According to DFT (PBEsol), B2 cobalt aluminide in Pm-3m, cubic has an average DOS within approximately ±0.2 eV of the Fermi level of 0.417 states/eV per atom and a mean magnitude of the group velocity on the Fermi surface of 3.268 10⁵ m/s.
According to DFT (PBE), monoclinic GeSi<sub>2</sub>Sb<sub>4</sub> in P2<sub>1</sub>/m, monoclinic has a formation energy of 0.34 eV per atom.
Measurements on unstrained Fe3Ga (Pm-3m) find a volume of 12.45 Å³/atom (diffraction). At the PET-OMat-S (machine-learned potential) level, L12 Fe<sub>3</sub>Ga in Pm-3m, cubic (+1.5% uniaxial strain along [001]) shows a mean atomic volume of 12.2 Å³/atom.
According to DFT (PBEsol), orthorhombic Ru<sub>3</sub>Co in Imm2, orthorhombic has a lattice parameter along the a axis of 2.662 Å, a lattice constant b of 8.318 Å, a lattice parameter c of 4.545 Å, a density of 11.95 g/cm^3 and a mean NN distance of 2.561 Å.